Crystal, Symmetry, Case, lab value, Functional, Calculated E_gap [eV]
MoRh3Al2 (110) surface, "P4/mmm, #123", thickness t = 8.1 Å, -, vdW-DF-cx, 0.00
Li4Al2Ga2Te5Se3, P1, -, -, DFT (PBEsol), 1.87
La2Zn6Ge3 (10-10) surface, "P-62m, #189", thickness t = 19.7 Å, -, BEEF-vdW, 0.00
Pb2FeNbO6, "Fm-3m, #225", -, "PbFe0.5Nb0.5O3 (perovskite, Cm): band gap 2.67 eV (ceramic)", DFT-LDA, 0.00
Ga2MnWO8, "Cmmm, #65", -, -, HSEsol, 1.82
HgZnO2, "R-3m, #166", -, -, HSE06 hybrid DFT, 2.37
MoPt2-type WPt2 (010) surface, -, thickness t = 7.9 Å, -, DFT-LDA, 0.00
Ag4Cu (100) surface, "P4/nmm, #129", thickness t = 5.7 Å, -, HSE06 hybrid DFT, 0.00